Crystal & Symmetry & expt. & Method & Volume [Å³ per atom] \\
\hline
monoclinic wolframite-type CuWO4 & P2/c & CuWO4 (P-1): volume 11.10 Å³/atom (diffraction) & DFT (PBEsol) & 10.8 \\